First-principles data

[PET-OMat-S+D3(BJ) (machine-learned potential)] Sb3InSe2S2Te2 (space group #8): cell volume per atom = 26.6 Å3/atom
[DFT (PBEsol)] Y2ScInN4 (space group Pmm2), -2.4% uniaxial strain along [001]: cell volume per atom = 12.9 Å3/atom
[MACE-MPA-0 (machine-learned potential)] RhPt5 (space group #123): cell volume per atom = 15.4 Å3/atom
[r²SCAN+D3(BJ)] Sc2PdAl3 (space group R-3m): cell volume per atom = 17.2 Å3/atom
[r²SCAN-L] MoPt3Zn2 (space group #123): cell volume per atom = 14.9 Å3/atom
[DFT (PBEsol)] MnP-type PtGe (space group #62), under biaxial strain of +1.5% in the (001) plane: cell volume per atom = 16.4 Å3/atom [expt.: unstrained PtGe (Pnma): volume 16.08 Å³/atom (diffraction)]
[HISS] Ba2Zn4Al2SiGe (space group #38): cell volume per atom = 21.8 Å3/atom
[DFT (PBEsol)] Ir2NiSi6 (space group #164): cell volume per atom = 14.5 Å3/atom
[r²SCAN+rVV10] Pb2CdI6 (space group #162): cell volume per atom = 40.7 Å3/atom
[DFT (PBEsol)] In2Al2As3Sb (space group #38): cell volume per atom = 26.9 Å3/atom
[vdW-DF3-opt1] PdO2 (space group P-3m1): cell volume per atom = 11.2 Å3/atom
[vdW-DF3-opt2] MgSn2Bi2 (space group #36): cell volume per atom = 29.4 Å3/atom
[HSE03+SOC] Ti4C2SSe (space group #187): cell volume per atom = 12.7 Å3/atom
[PET-OMat-S (machine-learned potential)] V3CrRu4 (space group #229): cell volume per atom = 13.5 Å3/atom
[r²SCAN+D3(BJ)] ordered Si0.75Ge0.25S2 (space group #121): cell volume per atom = 21.1 Å3/atom
[SevenNet-l3i5 (machine-learned potential)] ZnGeO3 (space group #38), +2% [010] uniaxial strain: cell volume per atom = 15.0 Å3/atom